| Crystal | Space group | System | Theory | Remark | Result | lab value |
|---|---|---|---|---|---|---|
| B$_2$AsSb | P$\bar{4}$m2 | ε$_{biax}$ = -2% in the (001) plane | DFT-PBE | - | volume 15.6 Å³/atom | - |
| K$_2$FeTe$_2$O$_6$ | C2/m | - | DFT-r2SCAN | - | net moment 0.00 μB/atom | - |
| SnCoPF | P4/mmm | - | DFT-PBEsol | - | energy of formation -0.34 eV/atom | - |
| Hf$_3$N$_2$ | R3m | ε$_{biax}$ = +1.5% in the (0001) plane | DFT-r2SCAN | - | density of states within about 0.2 eV of the Fermi level 0.533 states/eV per atom | - |
| MoReS$_2$Se$_2$ | - | two-dimensional (2D) nanosheet | PBEsol+SOC | - | density of states within about 0.2 eV of the Fermi level 0.472 states/eV per atom | - |
| MoSn3S8 | R-3m | -2.4% biaxial strain in the (11-20) plane | rev-vdW-DF2 | doubtful: differences from other cells or methods may come from unequal k-meshes, smearings or other settings | net moment 0.12 μB/atom | - |
| CdZnSSe | Pmm2 | +2.25% biaxial strain in the (100) plane | Stillinger-Weber (force field) | without LO-TO splitting | top optical phonon 423 cm-1 | - |
| TaNb$_2$W$_4$Al | P4/mmm | - | DFT-r2SCAN | - | volume 16.6 Å³/atom | - |
| LaScCO | R3m | - | WC | - | mean Fermi velocity 2.348 10⁵ m/s | - |
| L10-ordered MnIr | - | - | DFT-PBE | - | volume 13.3 Å³/atom | volume = 13.53 Å³/atom (diffraction) |
| AuZn | P63/mmc | - | DFT-PBE | doubtful | density of states within about 0.2 eV of the Fermi level 0.266 states/eV per atom; mean Fermi velocity 10.39 10⁵ m/s | - |
| HfZrTi$_2$O$_8$ | Pm | - | RPBE | - | mean electron mass 1.02 m_e | - |
| RbSr$_3$AsSe$_2$ | P4/mmm | - | DFT-PBEsol | - | lowest optical phonon at the zone centre (negative if imaginary) 28.70 cm⁻¹ | - |
| As2Se3 | - | sheet | DFT-PBE | - | ionization energy 5.39 eV | - |
| Na$_3$Pb$_2$ | C2/m | - | rVV10 | doubtful | density of states within about 0.2 eV of the Fermi level 0.315 states/eV per atom | - |
| Hg2STe | P4/mmm | at 3 GPa | PW91 | - | density of states within about 0.2 eV of the Fermi level 0.427 states/eV per atom; mean Fermi velocity 7.215 10⁵ m/s | - |
| Ca$_2$Mn$_3$O$_8$ | C2/m | - | DFT-PBEsol | - | volume 11.3 Å³/atom | volume = 11.53 Å³/atom (diffraction) |
| Cd$_6$S$_3$Se$_2$Te | Cm | -1% axial strain in the [001] direction | DFT-PBEsol | doubtful: the differences between the cells may be largely numerical noise or rounding | mean electron mass 0.08 m_e | - |
| Ru$_4$GeP | P4mm | - | PET-OMat-S (machine-learned potential) | without LO-TO splitting | top optical phonon 423 cm-1 | - |
| HgSiAsBi | R3m | - | DFT (LDA) | - | theoretical band gap 0.00 eV | - |
| GaAs | F-43m | on the lattice of GaP | DFT-PBEsol | - | mean electron mass 0.06 m_e | unstrained GaAs (cubic, F-43m): electron mass = 0.067 m_e (300 K) |
| ZrTiO4 | I-4m2 | +2% biaxial strain in the (001) plane | DFT-PBEsol | - | theoretical smallest direct gap 2.423 eV | unstrained ZrTiO4 (alloy, Pbcn): band gap = 3.65 eV (diffuse reflectance at room temperature) |
| Pd2RuPtSi8 | Pmm2 | - | DFT-r2SCAN | - | energy of formation -0.31 eV/atom | - |
| La2Ti3AuSi4 | P-4m2 | - | DFT-PBE | - | density of states within about 0.2 eV of the Fermi level 0.866 states/eV per atom | - |
| BaCoSO | Cmcm | - | WC | - | density of states within about 0.2 eV of the Fermi level 0.556 states/eV per atom; spin polarisation near the Fermi level -83.40 %; largest spin moment on one atom 2.377 μB | ordered moment = 3.017 μB (orthorhombic, BaZnSO type, single crystal, for Co, 100 K, neutron Laue diffraction refinement) |
| TaNbN$_2$ | P4/mmm | - | DFT-PBEsol | doubtful | density of states within about 0.2 eV of the Fermi level 0.461 states/eV per atom | - |
| GaSbSeTe$_2$ | - | two-dimensional (2D) nanosheet | MACE-MPA-0 (machine-learned potential) | without LO-TO splitting | top optical phonon 205 cm-1 | - |
| Sn6O | P-31m | - | GFN1-xTB (tight binding) | doubtful: it relaxed to a cell whose proportions differ from the given one's by over 8%; without LO-TO splitting | top optical phonon 355 cm-1 | - |
| Ni2AsBr | P-6m2, No. 187 | at 10 GPa | DFT-PBEsol | - | density of states within about 0.2 eV of the Fermi level 0.522 states/eV per atom; mean Fermi velocity 4.167 10⁵ m/s | - |
| CuTiO$_2$ | R$\bar{3}$m | - | DFT-PBEsol | - | density 5.435 g/cm³; mean distance to the nearest neighbour 1.901 Å; lattice constant a 2.913 Å; lattice constant c 17.89 Å; mean distance from the Ti site to its 4 nearest neighbours 2.021 Å | - |
| Ge$_3$Si$_5$ | P3m1 | ε$_{biax}$ = -1.5% in the (0001) plane | GFN1-xTB (tight binding) | - | lowest optical phonon at the zone centre (negative if imaginary) 52.64 cm⁻¹ | - |
| Li$_2$O | Fm$\bar{3}$m | - | GW (G0W0 from PBE) | - | theoretical smallest direct gap 7.595 eV | - |